Simulation summary

[HSE06] ytterbium dialuminide in Fd3̄m: density of electronic states g(E) within roughly 0.4 eV on either side of the Fermi level = 0.446 states/eV per atom
[TASK] ceria (cerium(IV) oxide), (1 1 1) facet, d_slab = 15.6 Å: ionization potential = 6.4 eV [experiment: CeO2 (Fm-3m): ionisation energy = 7.7 eV (film, (111) face, photoelectron spectroscopy)]
[r2SCAN+rVV10] InNbO4 in P2/c, Cr substituting for In, 1 in 4: total magnetic moment per cell = 3 μB, highest spin moment of any atom = 2.591 μB
[PBEsol] Fe3CoNi in P4mm: calculated electronic band gap = 0.0 eV
[PBEsol] rock-salt cadmium(II) oxide, substitutional W on the Cd site (W_Cd), 1 in every 16 substituted: density of electronic states g(E) within roughly 0.4 eV on either side of the Fermi level = 0.190 states/eV per atom
[HLE17] Hf₂Si₄Ti₃ in P2₁/c: density of electronic states g(E) within roughly 0.4 eV on either side of the Fermi level = 0.664 states/eV per atom
[r2SCAN] Hf4InC2As in P-6m2, (11-20) surface, 6.7 Å film: calculated electronic band gap = 0.0 eV
[r2SCAN+D3(BJ)-ATM] ordered TiPtGe₀.₅Si₀.₅ in R3m, neutral Ge vacancy (V_Ge) (site 2 of 2), supercell of 48 atoms (remark: doubtful): total magnetic moment per cell = 0.222 μB, highest spin moment of any atom = 0.076 μB
[SevenNet-l3i5 (machine-learned potential)] Ca₂O₆PbZr in R3: cell volume per atom = 14 Å³/atom
[PBEsol] Rh₂TaZn(1 0 0) in I4/mmm, d_slab = 8.1 Å: workfunction = 4.7 eV
[PET-OMat-S (machine-learned potential)] Ag3In2GaSe6 in C2, Pb substituting for In (site 1 of 3), 1 in 4: substitution energy = 1.0 eV
[r2SCAN+SOC] AuCu5Sn5Bi in P1, neutral Sn vacancy (site 1 of 5), 24-atom cell: density of electronic states g(E) within roughly 0.4 eV on either side of the Fermi level = 0.362 states/eV per atom